* Y4N2Te3 (space group #52): HSE calculated band gap 2.23 eV
* NiCs2O2 (space group #139): HSE calculated band gap 4.19 eV
* CuSO4 (space group Pnma): r2SCAN+U+rVV10 calculated band gap 2.10 eV
* ZnAgLiGeO4 (space group #7): an optimally tuned hybrid with spin-orbit coupling calculated band gap 4.34 eV
* Ti2Y2Ge2N (space group #139): r²SCAN calculated band gap 0.00 eV
* PtHgS2 (space group #14): r²SCAN calculated band gap 1.40 eV
* GaBiO3 (space group #206): HSE calculated band gap 3.69 eV
* SnGa4O8 (space group #12): r2SCANh calculated band gap 3.91 eV
* In8ZrRuB10O30 (space group #1): r²SCAN calculated band gap 0.74 eV
* MgCa3S4 (space group #166): HSE calculated band gap 3.48 eV
* Al3SbP2 (space group #113): HSE calculated band gap 1.40 eV
* PaO4B (space group #2): HSE calculated band gap 4.02 eV
* Be49C17N10 (space group #160): HSE calculated band gap 0.00 eV
* SrCaO3 (space group #129): HSE calculated band gap 4.51 eV
* AgBeAlTe3 (space group P21): HSE calculated band gap 2.49 eV
* AlInP2 (space group #33): r2SCAN+rVV10 calculated band gap 2.09 eV; vs experiment: In0.5Al0.5P (zincblende random alloy, F-43m): smallest direct gap = 2.6 eV (film, low-temperature optical absorption)